Simulation summary

CaCoAlSi2 (#119); mBEEF; average volume per atom: 16.1 Å^3/atom
TiRuAl2 (#216), biaxial ε∥ = +2.4%, (001) plane; DFT (r2SCAN); average volume per atom: 14.5 Å^3/atom
Ba2CuS3 (#71); HSE12; average volume per atom: 26.8 Å^3/atom
NbRuCu4 (F-43m); DFT (r2SCAN); average volume per atom: 12.6 Å^3/atom
Ga4Cd (#12); PET-OMat-S (machine-learned potential); average volume per atom: 21.0 Å^3/atom
Nb3V2Cr (#65), biaxial ε∥ = +1.2%, (001) plane; hybrid DFT (HSE06); average volume per atom: 15.4 Å^3/atom
Ca2MnNi2 (#12); hybrid DFT (HSE06); average volume per atom: 20.3 Å^3/atom
ordered Cs1.5K0.5AgP (#6); r²SCAN+D3(BJ)-ATM; average volume per atom: 32.8 Å^3/atom
Ti6Zn2C (P-62m); HSE12s; average volume per atom: 14.7 Å^3/atom
Cd3BeS3Te (R3m); DFT (r2SCAN); average volume per atom: 24.3 Å^3/atom
ordered Mg0.75Cd0.25O (#215); DFT-PBEsol; average volume per atom: 12.9 Å^3/atom
2H-Ge, biaxial ε∥ = +2.4%, (11-20) plane; DFT-PBEsol; average volume per atom: 23.8 Å^3/atom; vs observed: unstrained Ge (Fd-3m): volume 22.63 Å³/atom (diffraction)
Ag4PbSiS6 (#8); MACE-MPA-0 (machine-learned potential); average volume per atom: 24.1 Å^3/atom
SrCuSi (I41md); MS0; average volume per atom: 22.3 Å^3/atom
NiF3 (#221); DFT (r2SCAN); average volume per atom: 12.6 Å^3/atom
Cs2HgBr3Cl (#8); MACE-MPA-0 (machine-learned potential); average volume per atom: 41.5 Å^3/atom
Sr2ScNbO6 (#148); LC-ωPBE; average volume per atom: 13.0 Å^3/atom
ferroelectric LiTaO3, biaxial ε∥ = +0.8%, (10-10) plane; PET-MAD-S 1.6 (machine-learned potential); average volume per atom: 10.6 Å^3/atom; vs observed: unstrained LiTaO3 (R3c): volume 10.57 Å³/atom (293 K, diffraction)
LiSr2AsO (#123); SevenNet-l3i5+D3(BJ) (machine-learned potential); average volume per atom: 20.7 Å^3/atom
YWN3 (Cmcm); PET-OMAD-S+D3(BJ) (machine-learned potential); average volume per atom: 13.1 Å^3/atom
Na2ZnSnSeS3 (#8); DFT-PBEsol; average volume per atom: 25.3 Å^3/atom
NbMo2 (#227); DFT-PBEsol; average volume per atom: 16.7 Å^3/atom
Ga4B2N4AsP (#8); SCAN+rVV10; average volume per atom: 11.8 Å^3/atom
KLaTi2O6 (#44); BEEF-vdW; average volume per atom: 12.4 Å^3/atom